Computed values

compound  space group  case  method  remark  result  observed
RuFeSr3O8  R3m  -  PBEsol  -  total magnetic moment per atom 0.06 μB per atom  -
C2H6Se6  P21/c  -1% [010] uniaxial strain  HSE06+D3  -  mean atomic volume 20.6 Å³/atom  -
SnAgU  P63/mmc  -  SCAN+rVV10  -  total magnetic moment per atom 1.06 μB per atom  -
GaCrBr2F  P4/mmm  collinear AFM, moments changing sign from one (100) plane to the next  PBEsol  -  mean atomic volume 21.5 Å³/atom  -
Pd5MnIn4  P4/mmm  -  SevenNet-l3i5 (machine-learned potential)  not the ground state  E_form -0.45 eV atom⁻¹  -
Cu4IrTa  F-43m  -  HSE06  without LO-TO splitting  highest phonon wavenumber at q = 0 (without LO–TO splitting) 389 1/cm  -
UBC  Cmcm  (001) in-plane biaxial strain of +1.6%  HSE06  -  DOS within ~0.2 eV of E_F 0.565 states/eV per atom; energy relative to the unstrained structure 9.605 meV per atom; average in-plane stress (tensile positive) 8.369 GPa  -
In3Ga3PSb5  Pm  +2.4% uniaxial strain along [001]  r2SCAN  -  unit-cell parameter a 7.605 Å; b lattice parameter 4.387 Å; c 11.07 Å; theoretical density 5.364 g/cm³; mean nearest-neighbour distance 2.641 Å; shortest center-to-vertex distance in the Ga coordination polyhedron 2.625 Å  -
CaSeO3  P21/c  (010) biaxial strain, ε_∥ = +1.5%, ε_⊥ = 0  r2SCAN  doubtful  hole conductivity effective mass (directional harmonic mean) 3.623 m_0  -
Nb4BaO6  P4/mmm  -  PBEsol+DMFT  -  largest screened d-shell local moment in the paramagnetic phase 0.122 Bohr magnetons; largest equal-time local magnetic moment of any d shell 1.544 Bohr magnetons; quasiparticle mass enhancement 1.139  -
CaO  -  +1.2% [110] uniaxial strain  r2SCAN  -  mean atomic volume 13.9 Å³/atom  unstrained CaO (Fm-3m): volume = 13.97 Å³/atom (293 K, diffraction)
In4AgNi7  Imm2  under 10 GPa pressure  r2SCAN  -  DOS within ~0.4 eV of E_F 0.608 states/eV per atom  -